[r2SCAN] CaC2-II (space group C2/c): volume = 16.2 Å³ per atom; vs experiment: CaC2 (P-1): volume = 16.32 Å³/atom (diffraction)